DFT results

HSE06 hybrid DFT predicts that PdSeS [Pca21] has a computed Eg^dir of 1.50 eV. When PdSeS (alloy, Pbca) is measured, the band gap is 0.65 eV.
r2SCAN meta-GGA gives the (11-20) face of zirconium molybdenum phosphide ZrMoP [P-62m] a γ_surf of 2.51 J/m2.
HSE06 hybrid DFT predicts that LiScGe2O6 [R3] has a computed bandgap of 6.52 eV.
HSE06 hybrid DFT gives GeAs2Te4 [C2/m] a computed bandgap of 0.00 eV.
r2SCAN meta-GGA gives the actinium cobalt oxide AcCoO3 [R-3c] a V/N of 11.9 Å3/atom.
r2SCAN meta-GGA predicts that the Cr-Al compound Cr2Al [I4/mmm] has a V/N of 13.4 Å3/atom.
r²SCAN+rVV10 predicts that the potassium copper gold bromide K2CuAuBr6 [P21] has a largest atom-resolved magnetic moment of 0.42 μ_B and a μ0M of 0.00 T.
r²SCANh gives BaBiO2F [Cmcm] an E_f of -2.41 eV per atom.